Computed values

Compound & Symmetry & System & Method & Remark & Result & experiment \\
\hline
Zn5S4Te & R3m & - & GGA-PBE & - & formation energy per atom -0.75 eV per atom & - \\
Ni2Cu3 & R-3m & - & GGA-PBEsol & doubtful & largest local spin magnetic moment μ$_{spin}$ 0.174 μB & - \\
Li & #225 & +3% biaxial strain in the (111) plane, other dimensions held & GGA-PBEsol & - & average nearest-neighbor distance ⟨d$_{NN}$⟩ 3.087 Å; shortest Li–neighbor distance in the first coordination shell 3.087 Å; longest Li–neighbour distance in the first coordination sphere 3.147 Å & - \\
Al$_{3}$P$_{2}$As & #156 & -1% uniaxial strain along [0001] & GGA-PBE & - & cell volume per atom 21.6 Å^3/atom & - \\
rhombohedral Al4C3 & R-3m & +3% biaxial strain in the (0001) plane & WC & - & calculated energy gap 1.21 eV & unstrained Al4C3 (R-3m): band gap 2.3 eV (single crystal, optical absorption) \\
ZnIn2Se4 & Fmm2 & - & GGA-PBE & doubtful: it includes the strain energy of another functional's geometry & relative energy vs. I-4 ordering 0.559 meV/atom & - \\
ZrHf2S6 & - & sheet & GGA-PBEsol & - & calculated energy gap 1.05 eV & - \\
PdNiSi$_{2}$ & #11 & +1.5% biaxial strain in the (001) plane & WC & - & cell volume per atom 13.7 Å^3/atom & - \\
anatase-type ZrO$_{2}$ & - & - & MACE-MPA-0 (machine-learned potential) & - & energy difference ΔE with respect to the fluorite structure -53.66 meV/atom & - \\
In$_{2}$O & #224 & - & PET-MAD-S 1.6 (machine-learned potential) & - & C$_{11}$ 89.56 GPa; C$_{12}$ 57.12 GPa; C$_{44}$ -1.17 GPa & - \\
MnIrB$_{2}$P$_{2}$ & #1 & - & GGA-PBEsol & - & length of lattice vector a 3.224 Å; length of lattice vector b 4.155 Å; c-axis lattice parameter 5.341 Å; theoretical density 8.085 g/cm3; average nearest-neighbor distance ⟨d$_{NN}$⟩ 2.010 Å; shortest Ir–neighbor distance in the first coordination shell 2.070 Å & - \\
C$_{3}$Si$_{2}$ & #160 & +0.5% biaxial strain in the (0001) plane & r²SCAN & - & electron effective mass 0.41 m_0 & - \\